When WTe₂ (R3m, rhombohedral) is calculated with optB88-vdW, the calculated E_g is 0.9 eV. Measurements on WTe2 (1T' monolayer, Pmn21) find a band gap of 0.06 eV (monolayer, film, doped, ARPES).

When CuLa₂LiO₂S₂ (P-4m2, tetragonal) (ε_biax = -0.8% in the (100) plane) is calculated with DFT-r2SCAN, the lowest q = 0 optical phonon frequency ν_opt (minus sign if imaginary) is 72.11 cm⁻¹, the average high-frequency dielectric constant is 5.796 and the n_avg (long-wavelength limit, mean over directions) is 2.408.

We ran r2SCAN+rVV10 on ZnCd₂MgSO₃ (Pm, monoclinic) (+0.8% uniaxial deformation along [010]) and found that its strain-induced change in total energy is 0.252 meV atom⁻¹ and its stress along the uniaxial loading direction (positive for tension) is 0.648 GPa.

We ran Stillinger-Weber (force field) on wurtzite ZnSe (ε_biax = -1% in the (11-20) plane) and found that its strain-induced change in total energy is 1.511 meV atom⁻¹ and its mean in-plane stress σ_∥ (positive = tensile) is -1.086 GPa.

We ran DFT-HSE06 on BiNa₂SbSe₄ (P2/m, monoclinic) and found that its formation energy is -0.7 eV atom⁻¹.

We ran OFR2 on Ni₃Sb (Pm-3m, cubic) and found that its cell volume per atom is 12 Å³ per atom. In experiments on Ni3Sb (Pmmn), the volume is 13.02 Å³/atom (diffraction).

We ran OFR2 on ordered Mg₀.₂₅Zn₀.₇₅S (P-43m, cubic) (ε_biax = -4.5% in the (001) plane) and found that its cell volume per atom is 19 Å³ per atom.

We ran DD-r2SCANH+SOC on ZnGaInO₄ (R3m, rhombohedral) (under uniaxial strain of +1.5% in the [1-100] direction, other dimensions fixed) and found that its calculated E_g is 3.9 eV. In experiments on unstrained ZnGaInO4 (R-3m), the band gap is 3.27 eV (powder, optical gap).

When K2NaAu3C6 (C2/m) is calculated with DFT-r2SCAN, the cell volume per atom is 22 Å³ per atom.

When NiLiBr₄ (I-4, tetragonal) is calculated with DFT-r2SCAN (remark: not the ground state), the formation energy is -0.9 eV atom⁻¹.

We ran DFT-HSE06 on Mo₂NbSe₂Te₄ (P3m1, trigonal) (ε_biax = -3% in the (0001) plane) and found that its calculated E_g is 0.0 eV.

We ran DFT-r2SCAN on Pd₅ScSb (P4/mmm, tetragonal) (at the lattice parameters of ScPd₅As) and found that its phonon-induced electrical resistivity parallel to the basal plane at 300 K is 15.38 micro-ohm cm, its phonon-induced electrical resistivity in the c direction at 300 K is 11.14 micro-ohm cm, its electron-phonon interaction constant lambda is 0.126 and its mean free path l_e of conduction electrons at 300 K is 34.22 nm.

We ran DFT-PBEsol on Sn₂In₇ (P-31m, trigonal) (ε_biax = -0.8% in the (11-20) plane) and found that its lowest q = 0 optical phonon frequency ν_opt (minus sign if imaginary) is 33.67 cm⁻¹.

We ran DFT-r2SCAN on ordered Ba₀.₅Ca₁.₅Ag (P4mm, tetragonal) and found that its lattice constant a is 3.831 Å, its c-axis lattice parameter is 13.73 Å, its density is 3.901 g/cm^3, its mean nearest-neighbor separation is 3.244 Å and its mean nearest-neighbour (NN) distance of silver for a coordination number of 8 is 3.275 Å.

We ran DFT-r2SCAN on Ni6In2N (Fm-3m) and found that its polycrystalline Poisson's ratio ν (Hill average) is 0.356, its longitudinal acoustic velocity (polycrystalline average) is 5.224 km/s, its transverse elastic wave velocity in the polycrystal is 2.470 km/s and its Debye temperature from elastic wave velocities is 362.4 K.

When Ni₃Ti₂ (C2/m, monoclinic) (at the lattice parameters of Ti₂Pt₃) is calculated with EAM (force field) (remark: without LO-TO splitting), the highest-frequency Γ mode without LO–TO splitting is 242 cm⁻¹.

When RbSnTe2F (P21/m) is calculated with DFT-PBEsol (remark: without LO-TO splitting), the highest-frequency Γ mode without LO–TO splitting is 329 cm⁻¹.

When TiS₃ (Cmcm, orthorhombic) (ε_biax = -1.5% in the (010) plane) is calculated with GFN1-xTB (tight binding) (remark: doubtful: it relaxed to a cell whose proportions differ from the given one's by over 8%), the lowest q = 0 optical phonon frequency ν_opt (minus sign if imaginary) is 95.40 cm⁻¹.

When CdAgI₃ (C2/m, monoclinic) is calculated with HSE06+D3(BJ) (remark: without LO-TO splitting), the highest-frequency Γ mode without LO–TO splitting is 156 cm⁻¹.

When WLaN₃ (Pmc2₁, orthorhombic) (at the lattice parameters of YWN₃) is calculated with DFT-PBEsol, the static k value is 32.

When HfCdO₃ (R-3, rhombohedral) is calculated with DFT-PBEsol, the lowest q = 0 optical phonon frequency ν_opt (minus sign if imaginary) is 102.4 cm⁻¹.

When YSc2In3N6 (P-3m1) is calculated with PET-OMat-S (machine-learned potential), the elastic stiffness constant C44 is 89.90 GPa, the polycrystalline Poisson's ratio ν (Hill average) is 0.244, the longitudinal acoustic velocity (polycrystalline average) is 6.765 km/s, the transverse elastic wave velocity in the polycrystal is 3.938 km/s and the Debye temperature from elastic wave velocities is 555.8 K.

When Hg3SSe2 (P3m1) (at 8 GPa) is calculated with HISS, the cell volume per atom is 25 Å³ per atom.

We ran DFT-PBEsol on TiSn₂O₄ (P-3m1, trigonal) and found that its Debye temperature from elastic wave velocities is 298.9 K.